First-principles data

Cu1 Ge1 Y1 (P63mc, hexagonal)
functional: AM05
cell volume per atom: 18 A^3/atom

Zn2SnSiO6 (R3)
functional: r2SCAN+rVV10
cell volume per atom: 10 A^3/atom

Te1 Ti2 (P63/mmc, hexagonal)
functional: HISS
lowest q = 0 optical phonon frequency ν_opt (minus sign if imaginary): 82.11 cm-1

SrV2O6 (C2/m), at 4 GPa
functional: r2SCAN meta-GGA
cell volume per atom: 12 A^3/atom
experimental value: SrV2O6 (Pnma) at ambient pressure: volume 12.49 Å³/atom (diffraction)

C1 In2 Ti6 (P4/mmm, tetragonal)
functional: HSE06 hybrid DFT
computed band gap: 0.0 eV

Pt1 Ta5 (Cmmm, orthorhombic)
functional: r2SCAN meta-GGA
N(E) within ~0.4 eV of E_F: 0.772 states/eV per atom
highest Gamma-point phonon wavenumber of the calculated cell: 185.8 cm-1

Ga1 Pt2 Y3 (P4/mmm, tetragonal)
functional: HSE06 hybrid DFT
formation energy from the elements: -1.1 eV atom⁻¹

Al5 As1 N2 P2 (R3m, rhombohedral), -2% axial strain in the [1-100] direction
functional: r2SCAN meta-GGA
N(E) within ~0.2 eV of E_F: 0.031 states/eV per atom
E_strain: 2.747 meV/atom
uniaxial tensile stress (negative in compression): -2.742 GPa

Ni1 Te1 Zn1 (F-43m, cubic)
functional: HSE06 hybrid DFT
N(E) within ~0.2 eV of E_F: 0.176 states/eV per atom
mean magnitude of the group velocity on the Fermi surface: 5.179 10⁵ m/s
isotropic shear modulus μ (Hill approximation): 33.90 GPa
aggregate Young's modulus Y (VRH): 91.36 GPa
elastic stiffness coefficient c11: 136.1 GPa
elastic stiffness coefficient c12: 81.69 GPa

Ca1 Cs2 S2 (Ibam, orthorhombic)
functional: PET-OMAD-S (machine-learned potential)
bulk elastic modulus: 20 GPa

delta-AuSn (P63/mmc)
functional: r2SCAN meta-GGA
basal-plane resistivity scaling figure of merit (ρ_0λ): 10.46 10⁻¹⁶ Ω m²
product of resistivity and electron mean free path along the c direction: 12.05 10⁻¹⁶ Ω m²

Be1 Cd2 Se4 Zn1 (R3m, rhombohedral)
functional: r2SCAN meta-GGA
CBM effective mass: 0.13 m_0